## NaBiO2 in #15
GGA-PBE results
calculated electronic band gap: 1.22 eV

## ordered Cd0.8Zn0.2Te in #44
HSE06@PBE results
calculated electronic band gap: 1.32 eV
lab value: Cd0.8Zn0.2Te (alloy, F-43m): band gap 1.57 eV (300 K, optical transmission cut-on)

## tetragonal PbTiO3 in P4mm
GW (G0W0 from PBE) results
calculated electronic band gap: 3.28 eV

## BiPd in #194
SCAN results
calculated electronic band gap: 0.00 eV
lab value: BiPd (orthorhombic, Cmc21): band gap 0 eV (a metal, no gap)

## CdGaAlSe4 in #82
HSE06 hybrid DFT results
calculated electronic band gap: 2.84 eV

## NbWS4, two-dimensional structure, biaxial strain ε∥ = +4%
DFT-LDA results
calculated electronic band gap: 0.00 eV

## Na3SbS4 in I-43m
r2SCAN+D3(BJ) results
calculated electronic band gap: 2.45 eV

## Ga3PAs2 in #8, Cm site ordering
GW (G0W0 from PBE) results
calculated electronic band gap: 1.64 eV

## Y2FeAlO6 in P4/mmm, on the lattice of La2FeAlO6
GGA-PBE results
calculated electronic band gap: 0.00 eV

## CoFe in #8, +1.6% [100] uniaxial strain
DFT-LDA results
calculated electronic band gap: 0.00 eV
lab value: unstrained CoFe (phase not stated): band gap 0 eV (metallic, no gap)

## Li2NbBiO6 in #146
HSE06 hybrid DFT results
calculated electronic band gap: 2.86 eV

## InGaN2 in Cm
HSE06@PBE results
calculated electronic band gap: 1.29 eV
lab value: In0.5Ga0.5N (alloy, wurtzite, P63mc): band gap 1.75 eV (film, 295 K, optical absorption)

## Ga4SbN3 in #215
SCAN results
calculated electronic band gap: 0.00 eV

## SnCSiO6 in P2
HSE06@PBE results
calculated electronic band gap: 4.65 eV

## LaYAl2O6 in #155, under uniaxial strain of +1% in the [0001] direction, other dimensions fixed
HSE06@PBE results
calculated electronic band gap: 6.67 eV

## SnSb2Te4 in R-3m
HSEsol results
calculated electronic band gap: 0.25 eV

## TiZr3O8 in I4/mmm
r2SCAN+rVV10 results
calculated electronic band gap: 2.15 eV

## NaAgBr2 in P3m1
GGA-PBEsol results
calculated electronic band gap: 1.55 eV

## HfTiZr2O8 in #121, -0.75% [001] uniaxial strain
GLLB-SC results
calculated electronic band gap: 5.72 eV

## ordered Sn0.5Ge0.5O2 in #65, +3.6% shear, axes [001] and [010]
GW (G0W0 from PBE) results
calculated electronic band gap: 2.63 eV

## β-K2Hg3Sn2S8
PBE0@PBE results
calculated electronic band gap: 2.89 eV
lab value: band gap 2.5 eV (β, monoclinic)

## Mo2SeTe3 in P3m1
GW (G0W0 from PBE) results
remark: doubtful
calculated electronic band gap: 0.79 eV

## Cr3Mn3Zn2C2 in #115
r2SCAN+rVV10 results
calculated electronic band gap: 0.00 eV

## TiMo in #166, under 1.5 GPa pressure
GGA-PBEsol results
calculated electronic band gap: 0.00 eV

## Pb2Si6C5Ge3 in #156
DFT-LDA results
calculated electronic band gap: 0.00 eV

## ordered WSe1.5Te0.5, two-dimensional structure
rSCAN results
calculated electronic band gap: 1.51 eV

## GeCSe4 in #12, under 1.5 GPa pressure
GGA-PBEsol results
calculated electronic band gap: 0.00 eV

## ZnSnPAs in #25, -1% [010] uniaxial strain
GGA-PBE results
calculated electronic band gap: 0.00 eV

## Ge2SeTe, sheet
PBE0@PBE results
calculated electronic band gap: 1.66 eV

## hexagonal dilithium peroxide, -0.75% equibiaxial strain in (0001)
PBE0@PBE results
calculated electronic band gap: 5.19 eV
lab value: unstrained LiO (P63/mmc): optical gap 3.0 eV (powder, 295 K, UV/Vis diffuse reflectance)

## Ba3SrRu2O9 in #164
GGA-PBE results
calculated electronic band gap: 0.00 eV

## sellaite (magnesium difluoride)
HSE06 hybrid DFT results
calculated electronic band gap: 9.35 eV
lab value: band gap 12.2 eV